Simulation summary

## triclinic BaCaRu<sub>2</sub>O<sub>8</sub> (space group No. 2), N dopant on an O site (4-fold site), 1/24 substitution
HSE results
calculated widest DOS gap near the Fermi level E<sub>F</sub>: 1.953 eV
calculated energy gap between occupied and unoccupied states: 1.953 eV
net spin magnetic moment per cell: 11 μ_B
highest spin moment of any atom: 0.945 μ_B

## tetragonal ZrTi<sub>6</sub>N<sub>7</sub> (space group No. 139), Cl dopant on a N site (site 1 of 4), with 7.14% chlorine
HSE12s results
electronic DOS in a window of about ±0.4 eV centered on the Fermi energy: 0.312 states/eV per atom

## VCo3 (space group P63/mmc)
MEAM (force field) results
V/N: 11.2 Å3/atom
lab value: VCo3 (P6/mmm): volume = 11.21 Å³/atom (diffraction)

## cubic LiAlSi (space group No. 216), Sb dopant on a Si site, 1/16 substitution
r²SCAN results
substitution energy E<sub>sub</sub>: 0.35 eV

## PdNi4Cu4 (space group I4/mmm), (001) surface, 3.5 Å film
r2SCAN+rVV10 results
highest spin moment of any atom: 0.764 μ_B

## tetragonal Mg<sub>2</sub>Pt (space group No. 140)
r2SCAN+SOC results
remark: doubtful
electronic DOS in a window of about ±0.2 eV centered on the Fermi energy: 0.194 states/eV per atom

## monoclinic Lu<sub>2</sub>Si<sub>2</sub>O<sub>7</sub> (space group No. 12), Ir dopant on a Lu site, 1/6 substitution
mBEEF results
remark: doubtful: it includes the strain energy of another functional's geometry
substitution energy E<sub>sub</sub>: 10.34 eV

## hexagonal TaW<sub>2</sub> (space group No. 194)
HSE results
V/N: 17.3 Å3/atom

## BaHfAs2 (space group R-3m), (11-20) surface, 4.0 Å film
HSE results
ionization potential (IP): 4.19 eV

## monoclinic Ge<sub>2</sub>BiSbTe<sub>6</sub> (space group No. 8)
PET-OMat-S (machine-learned potential) results
bulk modulus B: 30 GPa

## rhombohedral CdInSbS (space group No. 160), (11-20) surface plane, t<sub>film</sub> = 4.4 Å
HSEsol results
E<sub>vac</sub> − E<sub>CBM</sub>: 3.23 eV

## triclinic Sn<sub>2</sub>Si<sub>5</sub>C<sub>2</sub>Ge<sub>5</sub> (space group No. 1)
SOGGA results
electronic DOS in a window of about ±0.4 eV centered on the Fermi energy: 0.130 states/eV per atom